Simulation summary

| formula | symmetry | case | functional | remark | result | measured |
|---|---|---|---|---|---|---|
| TbCoC | P42/mmc | - | r2SCAN | - | bulk modulus 137 GPa | - |
| InCo2Sc6 | Immm | - | r2SCAN, with a core hole | - | mean Sc 2p3/2 binding energy with a core hole 398.38 eV; range of the Sc 2p3/2 binding energies over the sites 0.27 eV | - |
| InGd3O6 | R-3 | - | r2SCAN+rVV10 | - | lowest optical vibration 77 cm⁻¹ | - |
| Co3Mg2Si | P6_3/mmc | - | r2SCAN | - | formation energy -0.20 eV/atom | - |
| RbNaO | P4/nmm | - | r2SCAN | - | volume 18.0 Å³/atom | - |
| Y5Sb4S | R-3m | - | r2SCAN | - | net magnetic moment 0.00 μB/atom | - |
| MgCuO2 | C2/m | - | r2SCAN | - | computed band gap 1.38 eV | - |
| FeO | Immm | - | PBEsol+DMFT at 600 K with no U on the anions | - | photon energy at which an insulator's absorption reaches 5 per μm by DMFT 3.3 eV; absorption coefficient at 633 nm by DMFT 0.2 per μm; reflectance at 633 nm by DMFT 13 %; gap of the paramagnet in DMFT's optics 1.0 eV; solar absorptance of an insulator's 200 nm film by DMFT 9 % | - |
| tungstenite (WS2) | P6_3/mmc | - | optB86b-vdW | - | computed band gap 1.00 eV | band gap = 1.38 eV |
| sphalerite (ZnS) | - | - | r2SCAN | - | density 4.13 g/cm³; energy above competing phases -599 meV/atom; cohesive energy 3.19 eV/atom | density = 4.087 g/cm³ (cubic (-43m), single crystal), cohesive energy = 609 kJ/mol (zinc blende) |
| CaIn2P2 | P63/mmc | - | r2SCAN+rVV10 | - | formation energy -0.77 eV/atom | - |
| Ta3YO9 | P2_1/m | - | DD-r2SCANH with spin-orbit coupling | - | excess of the least direct gap over the band gap by DD-r2SCANH 0.17 eV | - |
| orthorhombic TiY2O5 | - | (210) slab | r2SCAN | - | surface energy 0.91 J/m2 | - |
| WC-type ZrSe | P-6m2 | - | r2SCAN | only rough, in a semimetal | ratio of the second-greatest to the greatest of the three principal plasma energies 0.83 | - |
| MnMgP2O7 | C2 | - | Boltzmann equation in r2SCAN+U | without scattering by spins | ratio of the best direction's lattice thermal conductivity to the worst's at 300 K by the Boltzmann equation in r2SCAN+U 1.29; lattice thermal conductivity in its worst direction at 300 K by the Boltzmann equation in r2SCAN+U 1.93 W/(m K); mean lattice thermal conductivity in r2SCAN+U at 300 K 2.17 W/(m K) | - |
| CuLaOS | P4/nmm | - | r2SCAN | - | bulk modulus 91 GPa | - |
| ZnPd2 | Pnma | - | r2SCAN | - | density 10.73 g/cm³; energy above competing phases -22 meV/atom; cohesive energy 3.69 eV/atom; states at Fermi level 0.23 per eV per atom | - |
| Mn4Zr3Si4 | Immm | - | r2SCAN | - | volume 15.6 Å³/atom | - |
| SnCdAsP | I2_12_12_1 | - | r2SCAN | - | bulk modulus 60 GPa | - |
| Al2Pd5 | Ibam | - | r2SCAN, for the best-conducting or the mean polarisation | above a zero of ε1 at 6.20 eV that is too damped to count | energy of the lowest plasmon for the best-conducting or the mean polarisation 15.95 eV | - |
| Y2GeO5 | C2/c | (20-1) surface | r2SCAN | - | surface energy 1.03 J/m2 | - |
| GaV4GeC2 | P-6m2 | - | r2SCAN | - | density 6.54 g/cm³; energy above competing phases 2 meV/atom; cohesive energy 5.64 eV/atom; states at Fermi level 0.43 per eV per atom | - |
| MgFeCrO4 | Imma | - | HSE06 | - | computed least direct gap 2.67 eV | - |
| hexagonal Mn3Ge | P6_3/mmc | - | r2SCAN+DMFT at 600 K with a fixed double counting | - | daylight transmittance of a metal's 10 nm film by DMFT 23 %; paramagnet's gap in DMFT's optics 0.0 eV; weight of the conductivity under 0.5 eV by DMFT, as a share of the bands' 55 %; absorption coefficient at 5000 nm by DMFT 23.2 per μm; reflectance at 5000 nm by DMFT 81 %; solar absorptance of a flat surface by DMFT 41 % | Mn3Ge (phase not stated): band gap = 0 eV (a metal, no gap) |